* HgMgSeTe [R3m]: GW (G0W0@PBE) calculated smallest direct gap 0.883 eV
* tetragonal ZrO2: HSE03 calculated smallest direct gap 5.479 eV; vs lab value: ZrO2 (tetragonal, P42/nmc): smallest direct gap 5.87 eV (film, nanostructure, 5 nm layers in Al2O3 nanolaminate, Al2O3 absorption subtracted, optical transmission and reflection)
* Ta2O5 [Pmmn], uniaxially strained by +1.5% along [010], zero transverse strain: GLLB-SC calculated smallest direct gap 5.068 eV; vs lab value: unstrained Ta2O5 (Amm2): band gap 4.0 eV (powder, diffuse reflectance)
* cubic WO3, +2% equibiaxial strain in (110): GGA-PBE calculated smallest direct gap 1.510 eV; vs lab value: unstrained WO3 (P21/c): smallest direct gap 3.5 eV (direct optical gap, photoelectrochemical)
* ordered Sn0.25Si0.75O2 [C2/m]: r²SCAN calculated smallest direct gap 4.286 eV
* Sn2ZnO3 [C2/m]: HSE06@PBE calculated smallest direct gap 2.404 eV
* tetragonal PbTiO3, -1% equibiaxial strain in (001): GW (G0W0@LDA) calculated smallest direct gap 4.118 eV
* MgZnW2O8 [P2]: GGA-PBE calculated smallest direct gap 3.117 eV
* ordered Cd0.8Hg0.2S [P3m1], ordered, space group P3m1, 20% unlike pairs: HSE06@PBE calculated smallest direct gap 1.468 eV
* SiO2 [I-4], -1.5% equibiaxial strain in (110): HSE06@PBE calculated smallest direct gap 7.538 eV; vs lab value: unstrained SiO2 (P42/mnm): optical gap 8.75 eV (single crystal, 290 K, optical absorption threshold)
* ordered InSe0.75S0.25 [P3m1]: HSE calculated smallest direct gap 1.185 eV
* cubic CsPbBr3 [Pm-3m], at 4.5 GPa: GW (G0W0@PBE) calculated smallest direct gap 1.579 eV
* Ruddlesden-Popper Ba2ZrO4 [I4/mmm]: TASK calculated smallest direct gap 4.352 eV
* KAlO2 [Fd-3m]: WC calculated smallest direct gap 2.954 eV
* ordered W0.75Mo0.25S2 [P-6m2], -1.5% equibiaxial strain in (0001): GGA-PBE calculated smallest direct gap 1.683 eV; vs lab value: W0.75Mo0.25S2 (alloy, P63/mmc): optical gap 1.9 eV (1 layer, reflectance contrast at room temperature)
* ordered Hf0.6Zr0.4S2, free-standing 2D crystal, +1.5% uniaxial strain along the shortest lattice vector, other dimensions fixed: GGA-PBEsol calculated smallest direct gap 1.113 eV
* NaLiTa2O6 [R32]: HSE06@PBE calculated smallest direct gap 4.921 eV
* antiperovskite Ca3SnO [Pm-3m]: HSE calculated smallest direct gap 0.465 eV
* TeSe5 [C2], +1.5% equibiaxial strain in (010): DFT-LDA calculated smallest direct gap 0.184 eV
* TaNbO5 [Pm], +0.75% axial strain in the [001] direction: GGA-PBE (remark: doubtful: the cell's symmetry or starting geometry may have kept it from a lower structure) calculated smallest direct gap 2.323 eV
* InGaAl4Sb6 [P3m1], +1.6% biaxial strain in the (0001) plane, other dimensions held: GGA-PBE (remark: doubtful: the gap is so narrow that the bands may be crossed or inverted) calculated smallest direct gap 0.046 eV
* ordered W0.5Mo0.5S2 [P-3m1]: HSE06@PBE calculated smallest direct gap 2.201 eV; vs lab value: W0.5Mo0.5S2 (alloy, 2H, P63/mmc): smallest direct gap 1.94 eV (80 K, reflectance spectroscopy)
* Pb2TiSnO6 [Pmm2], constrained to the Pb2ZrSnO6 lattice: GGA-PBE calculated smallest direct gap 1.908 eV
* ordered Ge0.25Si0.75O2 [Pmmm]: GW (G0W0@PBEsol) calculated smallest direct gap 6.664 eV
* ordered In0.5Al0.5Sb [P-4m2], at 2 GPa: HSE06+D3(BJ) calculated smallest direct gap 1.878 eV
* ZrSn4S8Se2 [P3m1]: HSE06@PBE calculated smallest direct gap 1.895 eV
* NaLiNb2O6 [R3], +1.5% equibiaxial strain in (0001): GGA-PBEsol calculated smallest direct gap 3.187 eV
* ordered Mg0.5Zn0.5Te [P-4m2]: GGA-PBEsol calculated smallest direct gap 1.529 eV
* brookite TiO2: HSEsol calculated smallest direct gap 3.755 eV; vs lab value: band gap 3.0 eV (brookite)
* MgCd3Zn3O7 [Cm], -1.6% axial strain in the [001] direction: GGA-PBE calculated smallest direct gap 0.350 eV
* ScSbO4 [Cmmm], [001], [010] shear strain component = +3.6%: DFT-LDA calculated smallest direct gap 1.308 eV
* LiInO2 [I41/amd], +2.4% biaxial strain in the (001) plane, other dimensions held: HSE06@PBE calculated smallest direct gap 3.791 eV